Compound; Space group; System; Theory; Remark; Cell volume per atom [Å^3/atom]; experimental value
Cs₂AgSbI₆; P4/mmm; at 4 GPa; PBE; -; 38.5; -
TiWAl4; F222; -; EAM (force field); -; 17.1; -
CsRbSn₂Cl₆; P4/mmm; at 3 GPa; PBEsol; -; 30.2; -
Cs₂ZrI₆; Fm3̄m; -; PBEsol; -; 42.7; -
beta-brass (CuZn); Pm-3m; -; PBE; -; 13.0; volume = 12.77 Å³/atom (diffraction)
willemite-II Si₃N₄; I4̄3d; -; TPSS; -; 9.7; Si3N4 (P63/m): volume = 10.39 Å³/atom (150 K, diffraction)
Nb₂TiPdSi₄; Pm; -; PET-OMat-S (machine-learned potential); -; 15.3; -
In2GaAs3; I-4m2; -; r2SCAN; -; 26.5; -
GaVC₂; P3m1; +4.5% uniaxial strain along [0001]; r2SCAN; doubtful: it relaxed to a cell whose proportions differ from the given one's by over 8%; 12.3; -
In4ScBAs5N; P3m1; -; PBEsol; -; 23.8; -
Pb₂SnTiO₆; P4mm; -; MACE-MPA-0 (machine-learned potential); -; 13.8; -
GeBiSbTe₄; R3m; -; rev-vdW-DF2; -; 31.8; -
MgZnO₂; Cm; -0.75% biaxial strain in the (001) plane; LDA; -; 11.5; -
Ti5Nb2NiSi8; Pm; +2% biaxial strain in the (001) plane; r2SCAN; -; 15.0; -
Hf₂Ru₂VN₅; I4/mmm; -; PET-OMat-S (machine-learned potential); -; 10.5; -
Ag₅PS₄Cl₂; Amm2; +1.6% biaxial strain in the (010) plane; PBE; -; 22.5; unstrained Ag5PS4Cl2 (Amm2): volume = 21.53 Å³/atom (diffraction)